Within PET-MAD-S 1.6 (machine-learned potential), clausthalite (PbSe) is found to have a volume of 30 Å³ per atom. Measurements on PbSe (Fm-3m) find a volume of 28.67 Å³/atom (298 K, diffraction).
Within DFT-LDA, CaIrO3-type NaMgF3 (relaxed from Cmcm) (remark: doubtful: it includes the strain energy of another functional's geometry) is found to have a formation energy of -3.5 eV per atom. Measurements on NaMgF3 (Pnma) find a formation enthalpy of -1702 kJ/mol, or -3.527 eV/atom (powder, 298 K, precipitation calorimetry).